Computed values

* HfTaSSe₃ in P3m1, neutral Ta antisite on the Hf site, 24-atom cell: rVV10 density of states within about 0.4 eV of the Fermi level 0.453 states/eV per atom
* CrAlSe₃ in Cmc2₁, free-standing 2D crystal, 1 layer: rVV10 cleavage energy 0.37 J/m²
* Pb₃Sn₃SeTe₅ in P2/m, (110) slab, 3.9 Å film: MS2 work function 4.18 eV
* TiAu₂Sn in P4/mmm: rev-vdW-DF2 density of states within about 0.4 eV of the Fermi level 0.711 states/eV per atom
* Mn₅ZnGa₂ in I4/mmm, (100) slab, 7.5 Å film: r2SCAN meta-GGA (remark: doubtful) work function 4.04 eV
* NiF3 in R-3, (11-20) surface, 4.8 Å film: HSE06 hybrid DFT (remark: doubtful: it includes the strain energy of another functional's geometry) surface energy 0.30 J/m²
* MgGa₂SiN₄ in I-42m: HSE06 hybrid DFT computed smallest direct gap 4.376 eV
* SrLaCuSe₃ in P2₁/m, (010) slab, 8.2 Å film: HISS+SOC electron affinity 2.65 eV
* Mg3AgIn in Pm-3m, neutral Mg vacancy (14-fold site), 30-atom cell: HSE06 hybrid DFT density of states within about 0.4 eV of the Fermi level 0.295 states/eV per atom
* ordered Cs₀.₂Rb₀.₈I in R-3m: SG4 (remark: doubtful: it includes the strain energy of another functional's geometry) formation energy -1.55 eV per atom
* InGaO₃ II: HSE06 hybrid DFT lattice constant a 3.317 Å, lattice constant c 12.04 Å, density 6.729 g/cm³, mean distance to the nearest neighbour 1.987 Å, mean distance from In to its 6 nearest neighbours 2.184 Å; vs experiment: a = 3.31, c = 12.039 Å (diffraction)
* BaScAs in P4/nmm, Sb-on-As substitution, 1 in 8: optB88-vdW (remark: doubtful: it includes the strain energy of another functional's geometry) substitution energy 0.66 eV
* Ag2HgSnTe4 in I-42m, neutral Te vacancy, 32-atom cell, from the pure elements: MACE-MPA-0+D3(BJ) (machine-learned potential) formation energy 1.15 eV
* Sc3Mn2PdGe3 in Amm2, (010) surface, 11.3 Å film: HSE06 hybrid DFT (remark: not the ground state) magnetic moment 0.94 μB per atom
* GaAlNAs in P222₁: r2SCAN+D3(BJ)-ATM density of states within about 0.4 eV of the Fermi level 0.143 states/eV per atom
* PtAg in R-3m, (10-11) slab, 4.8 Å film: HSE06 hybrid DFT computed band gap 0.00 eV
* Zr2NbPd in P4/mmm: GGA-PBEsol (remark: without LO-TO splitting) highest zone-center phonon 207 cm⁻¹
* Ba6Mg6In4GaGe in P-62m: r2SCAN meta-GGA (remark: doubtful: it relaxed to a cell whose proportions differ from the given one's by over 8%) formation energy -0.35 eV per atom
* PdNi₇ in Fm-3m, Cd-on-Pd substitution, 1 in 4: GGA-PBEsol lattice constant a 7.078 Å, mean distance from the doped site to its 12 nearest neighbours 2.531 Å, change in volume per atom 0.879 %
* Mn3Ga4 in R-3m: GGA-PBEsol bulk modulus 122 GPa
* Pt2NiSi4 in R-3m, (11-20) surface, 3.8 Å film: r2SCAN meta-GGA mean distance to the nearest neighbour 2.294 Å, distance between the film's outermost nuclei 2.030 Å, shortest distance between two atoms 2.208 Å
* Pt₅SSe₅Te₄ in P3m1: r2SCAN-L density of states within about 0.4 eV of the Fermi level 0.319 states/eV per atom
* Pd₂SnTe₃Se₃ in Cm, neutral Se vacancy (next to 2 Pd and 1 Sn), 27-atom cell, from the pure elements: SOGGA (remark: doubtful: it includes the strain energy of another functional's geometry) formation energy 1.28 eV
* Mg₂AlGa₃O₈ in R-3m: SG4 bulk modulus 180 GPa